Benchmark for perovskite SrTaO2N

Band gap
- calculated, mBJ: 2.21 eV
- calculated, DFT (PBEsol): 0.78 eV
- calculated, HSE06@PBE: 2.24 eV
- calculated, PBE+SOC: 0.83 eV
- calculated, HSE06 hybrid DFT: 2.03 eV
- calculated, r2SCAN meta-GGA: 1.20 eV
- calculated, GW (G0W0 from r2SCAN): 2.16 eV
- calculated, DFT (PBE): 0.83 eV
- calculated, HSE06+D3(BJ): 2.08 eV
- calculated, G0W0 with spin-orbit coupling: 2.07 eV
- calculated, WC: 0.80 eV
- measured: 2.1 eV (optical gap, perovskite, powder, 298 K, diffuse reflectance onset)

Lattice constant a
- calculated, DFT (PBEsol): 5.595 Å
- measured: 5.703 Å (tetragonal perovskite, powder, X-ray Rietveld refinement)
- measured: 5.7 Å (powder, X-ray diffraction)
- measured: 5.702 Å (tetragonal perovskite)

Lattice constant c
- calculated, DFT (PBEsol): 8.201 Å
- measured: 8.078 Å (powder, X-ray diffraction)
- measured: 8.054 Å (tetragonal perovskite)